DFT results

1. cubic SrHfO₃ (Pm3̄m): GGA-PBE formation energy -3.43 eV atom⁻¹; vs experiment: SrHfO3 (Pnma): formation enthalpy = -426.26 kcal/mol (298 K)
2. ordered PbMo₀.₅W₀.₅O₄ (I4̄): GGA-PBEsol cell volume per atom 14.8 A^3/atom
3. Li₄AgCl₅ (R3̄m): LDA electron effective mass 0.63 m₀
4. HfSi₃C₂Ge₂ (P3m1): GGA-PBEsol formation energy 0.19 eV atom⁻¹
5. Ni: optB86b-vdW net magnetic moment μ 0.58 μB/atom; vs experiment: saturation moment per atom = 0.6 μB (bulk value)
6. SrC2N2Se2 (C2/c): r²SCAN density ρ 3.381 g/cm³, avg. NN distance rNN 1.567 Å, unit-cell edge length a 10.45 Å, unit-cell parameter b 6.790 Å, c-axis lattice parameter 8.240 Å, lattice angle β of the conventional cell 90.13 °
7. Cd₆S₅Se (Cm): RPBE hole effective mass (harmonic mean over directions) 0.348 m₀
8. cubic SrNbO₃, +0.5% biaxial strain in the (001) plane: r²SCAN cell volume per atom 13.3 A^3/atom; vs experiment: unstrained SrNbO3 (Pnma): volume = 13.07 Å³/atom (diffraction)
9. wurtzite InAs: GFN1-xTB (tight binding) incompressibility 53 GPa; vs experiment: InAs (F-43m): bulk modulus = 58 GPa
10. ZrMoN₂ (P3̄m1): PET-OMat-S (machine-learned potential) arithmetic mean of the Voigt and Reuss shear moduli 147.6 GPa, Young's modulus E in the Hill approximation 372.0 GPa, elastic modulus C11 393.5 GPa, elastic modulus C12 121.3 GPa, elastic modulus C13 212.5 GPa, elastic modulus C33 515.2 GPa
11. LaSc3O6 (P3m1): GGA-PBE electron effective mass 1.20 m₀
12. CuNiBr4, sheet: vdW-DF-cx workfunction 6.07 eV
13. ordered In₀.₂₅Ga₀.₇₅Se (P3m1), -1.5% biaxial strain in the (0001) plane: PBE+D3(BJ) theoretical smallest valence-to-conduction band gap at the same k-point 0.865 eV
14. LuScZr2O7 (Imma): r²SCAN theoretical energy gap 2.57 eV
15. Cs2CuCl4 (I4/mmm): SevenNet-l3i5 (machine-learned potential) frequency of the lowest Γ-point optical mode (negative values denote imaginary frequencies) 20.81 cm-1
16. Tl₂HCl (P4/mbm): GGA-PBE formation energy -0.27 eV atom⁻¹